Ba2OsGaO6 (Fm-3m); LAK (remark: not the ground state; doubtful: a missing or small moment may come from starting with too little spin, or none); formation energy: -2.22 eV atom⁻¹
fluorite TiO2 (Fm-3m); PBE (remark: without LO-TO splitting); top zone-centre optical mode: 562 cm-1 [observed: TiO2 (rutile, P42/mnm): highest zone-centre phonon = 826 cm⁻¹ (B2g, highest Raman-active mode)]
TmGdNiP2 (P63mc); PBE+U; cell volume per atom: 19.1 Å3/atom
ordered ScIn0.5Ga0.5O3 (R3); PBEsol; unit-cell parameter a: 5.301 Å; c lattice constant: 14.00 Å; crystallographic density Dx: 5.418 g cm⁻³; mean NN distance: 2.018 Å; shortest In–neighbor distance in the first coordination shell: 2.113 Å; longest In–X distance (X = first-shell neighbor): 2.266 Å
ZnAl2 (P-3m1), -3% biaxial strain in the (0001) plane, other dimensions held; WC; density of states within about 0.2 eV of the Fermi energy: 0.349 states/eV per atom; avg. Fermi velocity vF: 12.56 10⁵ m/s
CoAl2O4 (Fd-3m); PBE; maximum local spin moment: 2.534 Bohr magnetons [observed: ordered moment = 1.9 μB (spinel, for Co, 3 K, neutron powder diffraction)]
ordered Ga0.5Al0.5N (P3m1), +0.75% biaxial strain parallel to (11-20); PBE; static k value: 9.8
δ-TiH2 (Fm-3m); PBEsol (remark: doubtful: the average over energy may be far from the value at the Fermi level itself, and can even change the other way); density of states within about 0.2 eV of the Fermi energy: 0.564 states/eV per atom
ordered HgS0.25Se0.75 (Pm); PBE; lowest ω_opt(Γ) (< 0 if imaginary): 20.07 cm-1
WHf2SiO8 (Imm2); PBEsol; density of states within about 0.4 eV of the Fermi energy: 0.351 states/eV per atom
ordered InP0.2Sb0.8 (R3m), +4.5% shear, axes [0001] and [1-100]; PET-OMat-S (machine-learned potential); E_strain: 3.325 meV atom⁻¹; τ_shear: 0.711 GPa
Na2PtH6 (Fm-3m), +1% biaxial strain parallel to (001); PET-OMat-S+D3(BJ) (machine-learned potential); E_strain: 0.350 meV atom⁻¹; mean in-plane stress σ∥ (positive = tensile): 0.515 GPa
GaAlSe3 (C2/m); PET-OMat-S (machine-learned potential); lowest ω_opt(Γ) (< 0 if imaginary): -63.95 cm-1
In2GaAs3 (P3m1), +3% biaxial strain parallel to (0001); PET-OMat-S+D3(BJ) (machine-learned potential); E_strain: 16.62 meV atom⁻¹; mean in-plane stress σ∥ (positive = tensile): 3.177 GPa
Na5H7Se4O18 (P-1); HSE06@PBE; computed min. direct gap: 5.649 eV
MgAgAs-type HfNiSn, -4.5% uniaxial strain parallel to [111]; LDA; E_strain: 25.53 meV atom⁻¹; σ (uniaxial, tension positive): -9.932 GPa
KLaMnO3 (C2/m); PBE+U; maximum local spin moment: 4.470 Bohr magnetons
ordered Ga0.8Al0.2P0.8As0.2 (Imm2), -0.8% biaxial strain parallel to (001); GFN1-xTB (tight binding); E_strain: 0.921 meV atom⁻¹; mean in-plane stress σ∥ (positive = tensile): -0.835 GPa
TiMoRu2 (P4/mmm); MACE-MPA-0 (machine-learned potential); K0: 261 GPa
MgZnO2 (R3m), -1.2% uniaxial strain along [11-20]; PBE (remark: without LO-TO splitting); top zone-centre optical mode: 530 cm-1
hcp Co (P63/mmc), -1.6% biaxial strain parallel to (0001); MEAM (force field); E_strain: 6.938 meV atom⁻¹; mean in-plane stress σ∥ (positive = tensile): -6.509 GPa
TaWSe4 (P-6m2), -1.5% uniaxial strain parallel to [11-20]; rev-vdW-DF2; density of states within about 0.2 eV of the Fermi energy: 0.418 states/eV per atom
CdMnSe2 (R-3m); PBEsol; cell volume per atom: 20.6 Å3/atom
InCuO (P4322), pressurized to 3 GPa; MACE-MPA-0 (machine-learned potential); cell volume per atom: 16.7 Å3/atom